Formula & Space group & Case & Theory & Remark & Computed band gap [eV] & experimental value \\
\hline
CuMoTi6 & I4/mmm & - & HSE06 & - & 0.0 & - \\
ZrTiSSe3 & Pm & +0.5% uniaxial strain along [001] & HSE06 & - & 0.5 & - \\
Sr2CN2H2 & P-3m1 & - & HSE06 & - & 4.1 & - \\
C4H5ClN2O4 & P2_1/c & 4.5 GPa & revPBE0 & - & 5.6 & - \\
C10HgMn2O10 & P-1 & at 3 GPa & sX-LDA & - & 3.2 & - \\
GeP & R-3m & - & HSE06+D3(BJ) & doubtful & 0.2 & GeP (C2/m): band gap = 0.9 eV \\
AlPd3 & I4/mmm & - & r²SCAN-L & - & 0.0 & - \\
MoF6 & Pnma & +0.75% uniaxial strain along [001] & evGW0@r²SCAN & - & 8.2 & - \\
CdBiI & P21/m & - & HSE06+D3(BJ) & - & 1.0 & - \\
ClO3RbU & P2_1/m & - & HSE06 & - & 3.8 & - \\
ordered SnS0.75Se0.25 & Amm2 & lattice parameters set to Pb4S3Se values & HSE06 & - & 1.2 & SnS0.75Se0.25 (alloy, orthorhombic, Pnma): smallest direct gap = 1.2 eV (film, UV-Vis transmission) \\
CrO8SiY2 & I-4 & 4 GPa & GGA-PBEsol & - & 0.9 & - \\